DFT results

In experiments on unstrained MgSiO3 (enstatite, Pbca), the band gap is 8.8 eV (300 K, normal-incidence specular reflectance).
Task: estimate the GGA-PBE result for high-temperature clinoenstatite (MgSiO3) (+1.5% biaxial strain parallel to (001)).
Answer: calculated band gap 4.5 eV

Q: What does vdW-DF-cx give for ordered Mg0.8Zn0.2O (No. 166) (+1.5% biaxial strain parallel to (10-10))?
A: The calculated band gap is 3.1 eV.

Task: estimate the PBE0@PBE result for β-Ge3N4 (+2% biaxial strain parallel to (0001)).
Answer: calculated band gap 3.5 eV

Task: estimate the WC result for ordered HfSn0.5Si0.5O4 (No. 2) (+1% biaxial strain parallel to (010)).
Answer: calculated band gap 2.9 eV

Task: estimate the WC result for SnC (P63mc).
Answer: calculated band gap 0.9 eV

Q: What does vdW-DF-cx give for MgGeO2 (No. 129)?
A: The calculated band gap is 1.0 eV.

Q: What does PBEsol+U give for TiSiO4 (No. 3)?
A: The calculated band gap is 3.8 eV.

Experimentally, Al0.75Ga0.25N (alloy, wurtzite, P63mc) has a band gap of 5.25 eV (film, 300 K, deep-UV photoluminescence).
Q: What does HSE06+D3(BJ)-ATM give for GaAl3N4 (Pm) (+1.2% shear strain between [100] and [010])?
A: The calculated band gap is 4.9 eV.

Task: estimate the GGA-PBEsol result for SrV2As2 (No. 164).
Answer: calculated band gap 0.0 eV

Task: estimate the HSE06@PBE result for Ga2AlP3 (No. 119) (+0.5% uniaxial strain parallel to [100]).
Answer: calculated band gap 2.2 eV

Q: What does GGA-PBEsol give for Ga5AlSb6 (No. 156) (-0.75% biaxial strain parallel to (11-20)) (remark: doubtful: the gap is so narrow that the bands may be crossed or inverted)?
A: The calculated band gap is 0.1 eV.

Q: What does HSE06@PBE give for ordered Sn0.25Ge0.5Si0.25O2 (No. 12)?
A: The calculated band gap is 3.7 eV.

As measured, ZrO2 (phase not stated) has a band gap of 5.8 eV (gate oxide).
Task: estimate the RPBE result for ZrO2 (No. 60).
Answer: calculated band gap 3.9 eV

Task: estimate the WC result for ZrTiSi2 (P21/m) (+2% biaxial strain in the (100) plane).
Answer: calculated band gap 0.0 eV

Q: What does HSE give for ordered In0.5Ga0.5AsN2 (No. 156)?
A: The calculated band gap is 0.0 eV.

As measured, CuCrO2 (R-3m) has a band gap of 3.2 eV.
Task: estimate the GGA-PBEsol result for CuCrO2 (No. 12).
Answer: calculated band gap 1.2 eV